First-principles data

Crystal  Symmetry  Case  Method  Remark  Result  experiment
Co3 Ni3 Pd1 Pt1  No. 69  -  PET-OMat-S (machine-learned potential)  -  bulk modulus 177 GPa  -
O3 Sr1 V1  No. 11  -  DFT-PBEsol  -  volume 14.9 Å³ per atom  O3 Sr1 V1 (Pm-3m): volume 11.33 Å³/atom (diffraction)
Rh3 Ti2 Y1  No. 123  -  MS-PBEl  doubtful: it includes the strain energy of another functional's geometry  formation energy -0.82 eV per atom  -
Nb2 Se6 Ti1  -  P_{Se} defect (next to 1 Nb and 2 Ti) in a sheet, on 1 of 18 sublattice sites  DFT-PBEsol  doubtful  substitution energy 1.23 eV  -
Ca2Pt4GaSi3  P-4m2  -  HSE12s  -  density of states within about 0.4 eV of the Fermi level 0.411 states/eV per atom  -
TiPd  P4/mmm  (110) surface, 3.9 Å film  HISS  -  density of states within about 0.2 eV of the Fermi level 0.568 states/eV per atom  -
Hf3Au5  P4/mmm  (110) surface, 9.9 Å film  DFT-HSE06  -  computed band gap 0.00 eV  -
Au1 Ba5 Rh2  No. 69  Rh_{i}^{0} defect, 32 atoms per supercell, pure elements as reference  DFT-HSE06  doubtful: it includes the strain energy of another functional's geometry  formation energy 0.32 eV  -
LiNbO2  P63/mmc  W substituting for Nb, 1 in 8  DFT-HSE06  doubtful: it includes the strain energy of another functional's geometry  substitution energy 4.07 eV  -
BiBr3  P21/c  sheet, 1 layer  PBE0@PBE  -  computed band gap 4.49 eV  -
(110)-oriented Ga2 Mn1 Pd1 surface  No. 123  t_film = 5.9 Å  PBEsol+DMFT  -  largest lasting moment of a d shell in the paramagnet 3.249 μB; largest instantaneous moment of a d shell 3.450 μB  -
Eu2PtCuAl4  Pm  -  DFT-PBEsol  -  density of states within about 0.4 eV of the Fermi level 2.046 states/eV per atom; spin polarisation near the Fermi level 77.18 %; largest spin moment on one atom 6.723 μB  -